teschemacherite (NH4HCO3): theory against experiment

### Volume
| source | value | notes |
|---|---|---|
| r2SCAN+rVV10 | 7.99 Å³/atom | calculated |
| lab | 8.49 Å³/atom | diffraction |

### Density
| source | value | notes |
|---|---|---|
| r2SCAN+rVV10 | 1.64 g/cm³ | calculated |
| lab | 1.58 g/cm³ | teschemacherite |
| lab | 1.522 g/cm³ | orthorhombic, single crystal |
| lab | 1.6 g/cm³ | 298 K |
| lab | 1.586 g/cm³ | 298 K |

### Formation energy
| source | value | notes |
|---|---|---|
| r2SCAN+rVV10 | -0.965 eV/atom | calculated |
| lab | -849.4 kJ/mol, or -0.8803 eV/atom | formation enthalpy, 298 K |